First-principles data

With r²SCAN, we obtain for MgCd4S5 [I-4m2] a hole effective mass (harmonic mean over directions) of 0.467 m0.
With LDA, we obtain for tetragonal MgLa2 [I4/mmm, tetragonal] a formation energy from the elements of -0.03 eV/atom.
With GGA-PBEsol, we obtain for cubic Mg6In2N [Fm-3m, cubic] an intrinsic resistivity at 300 K of 14.2 μΩ·cm.
Calculations on orthorhombic CrRh2 [Immm, orthorhombic] (on the lattice of MoRh2) with r²SCAN (remark: doubtful) yield an average nearest-neighbour interatomic distance of 2.703 Å and a ⟨d⟩ from the Cr site to its 12 NNs of 2.718 Å.
Calculations on moissanite-6H (SiC) (+0.5% biaxial strain in the (10-10) plane) with Tersoff (force field) yield a mean atomic volume of 10.2 Å³/atom. Experiment gives unstrained SiC (6-layer polytype, P63mc) a volume of 10.36 Å³/atom (diffraction).
With r²SCAN, we obtain for trigonal Hg5MnSe2Te4 [P3m1, trigonal] (remark: not the ground state) a magnetic moment of 0.41 μB/atom.
With MACE-MPA-0 (machine-learned potential), we obtain for tetragonal Rb2MgSiS4 [I-42m, tetragonal] (remark: without LO-TO splitting) a highest phonon wavenumber at q = 0 (without LO–TO splitting) of 477 1/cm.
With r²SCAN, we obtain for NiAs-type AlAs [P63/mmc, hexagonal] (-1% uniaxial strain along [0001]) an average DOS within approximately ±0.2 eV of the Fermi level of 0.135 states/eV per atom, an energy difference ΔE with respect to the unstrained lattice of 0.766 meV/atom and a stress along the uniaxial loading direction (positive for tension) of -1.581 GPa.